DFT results

monoclinic hafnium dioxide, Li$_{i}^{0}$ center, calculated in a cell of 24 atoms by DFT (PBE) → calculated widest gap in the density of states around E$_F$ 3.908 eV, calculated HOMO-LUMO gap 0.000 eV; vs experiment: undoped HfO2 (monoclinic, P21/c): band gap = 5.7 eV
Ge1 O4 Ti1 [C2/c], Nb$_{Ti}$ center, 1 of 4 replaced by MS2 → calculated widest gap in the density of states around E$_F$ 2.733 eV, calculated HOMO-LUMO gap 0.000 eV
In$_7$AlN$_8$ (indium aluminum nitride) [Cm] by PBEsol+D3(BJ) → calculated widest gap in the density of states around E$_F$ 0.220 eV, calculated HOMO-LUMO gap 0.220 eV
Zn3S2Se [Cm], neutral S vacancy (site 4 of 4), 36-atom cell by HSE06@PBE → calculated widest gap in the density of states around E$_F$ 2.393 eV, calculated HOMO-LUMO gap 2.393 eV
Al2 Se1 Te1, two-dimensional structure by revPBE+D3 → calculated widest gap in the density of states around E$_F$ 1.842 eV, calculated HOMO-LUMO gap 1.842 eV
Ge1 Si15 [Cm], Al$_{Si}$ center (site 3 of 15), 1 of 45 replaced by GFN1-xTB (tight binding) → calculated widest gap in the density of states around E$_F$ 0.346 eV, calculated HOMO-LUMO gap 0.000 eV
Y2GeSiO7 [Cm], neutral Y vacancy, 33-atom cell by DFT (PBE) → calculated widest gap in the density of states around E$_F$ 3.946 eV, calculated HOMO-LUMO gap 0.000 eV
trigonal dilithium hexafluorozirconate by TPSS → calculated widest gap in the density of states around E$_F$ 7.061 eV, calculated HOMO-LUMO gap 7.061 eV
BeZn$_2$S$_3$ (beryllium zinc sulfide) [P3m1] by r2SCANh → calculated widest gap in the density of states around E$_F$ 4.035 eV, calculated HOMO-LUMO gap 4.035 eV
Mo1 Se1 Te1 [P-6m2], biaxially strained by -0.75% in the (0001) plane by HSE06@PBE → calculated widest gap in the density of states around E$_F$ 1.028 eV, calculated HOMO-LUMO gap 1.028 eV
I1 P1 Zn2 [R3m] by PBEsol+D3 → calculated widest gap in the density of states around E$_F$ 0.915 eV, calculated HOMO-LUMO gap 0.915 eV
As5 In6 P1 [Cm] by HSEsol → calculated widest gap in the density of states around E$_F$ 0.442 eV, calculated HOMO-LUMO gap 0.442 eV
Ga1 In3 S2 Se2 [P3m1] by r2SCAN+D3(BJ) → calculated widest gap in the density of states around E$_F$ 1.148 eV, calculated HOMO-LUMO gap 1.148 eV
rock-salt rubidium iodide by PBE+D3(BJ) → calculated widest gap in the density of states around E$_F$ 3.775 eV, calculated HOMO-LUMO gap 3.775 eV; vs experiment: band gap = 6.1 eV (rocksalt)
monoclinic zirconium oxide by HSE06@PBE → calculated widest gap in the density of states around E$_F$ 5.543 eV, calculated HOMO-LUMO gap 5.543 eV; vs experiment: band gap = 5.83 eV (monoclinic, direct)
SrTiO3 [P4mm], neutral Li interstitial, 40-atom cell by PW91 → calculated widest gap in the density of states around E$_F$ 1.994 eV, calculated HOMO-LUMO gap 0.000 eV; vs experiment: undoped SrTiO3 (Pm-3m): band gap = 3.2 eV (298 K)
HfZr$_2$TiO$_8$ (hafnium zirconium titanium oxide) [Cmmm], P$_{O}$ center (next to 1 Hf and 2 Zr), 1 of 16 replaced by r2SCAN meta-GGA → calculated widest gap in the density of states around E$_F$ 0.867 eV, calculated HOMO-LUMO gap 0.867 eV
Ba1 Hf1 O2 S1 [P4mm], Fe$_{Hf}$ center, 1 of 8 replaced by r2SCAN meta-GGA (remark: doubtful) → calculated widest gap in the density of states around E$_F$ 0.934 eV
Cd5 S3 Se2 [Cm] by DFT (PBE) → calculated widest gap in the density of states around E$_F$ 0.736 eV, calculated HOMO-LUMO gap 0.736 eV
Ga$_2$AlN$_3$ (gallium aluminum nitride) [P3m1] by HSE06@PBE → calculated widest gap in the density of states around E$_F$ 3.704 eV, calculated HOMO-LUMO gap 3.704 eV; vs experiment: Ga2AlN3 (alloy, P63mc): band gap = 4.09 eV (film, photoluminescence peak)
LaLuO3 [P3m1], Hf substituting for Lu, 1 in 6 by PBE0@PBE → calculated widest gap in the density of states around E$_F$ 3.875 eV, calculated HOMO-LUMO gap 1.912 eV, net spin magnetisation per cell 1 μ_B, largest on-site spin moment 0.128 μ_B; vs experiment: LaLuO3 (Pnma): optical gap = 5.6 eV (at an unstated temperature, on a single crystal)
ZnInAlS4 [R3m] by r2SCAN meta-GGA → calculated widest gap in the density of states around E$_F$ 1.867 eV, calculated HOMO-LUMO gap 1.867 eV
germanium disulphide [Ibam], biaxially strained by -2.4% in the (001) plane by PBE0 → calculated widest gap in the density of states around E$_F$ 3.301 eV, calculated HOMO-LUMO gap 3.301 eV; vs experiment: unstrained GeS2 (amorphous): optical gap = 3.07 eV (298 K, Tauc gap)
Ba6 Bi1 N2 Sb1 [P-6m2] by DFT (PBEsol) → calculated widest gap in the density of states around E$_F$ 0.696 eV, calculated HOMO-LUMO gap 0.696 eV